Calculated properties

CsIO3 (R3m) | B3LYP | volume 22.6 Å³/atom [measured: volume 20.37 Å³/atom (296 K, diffraction)]
ZrSeS (P3m1, trigonal) | r2SCAN0 | theoretical direct gap Eg^dir 2.96 eV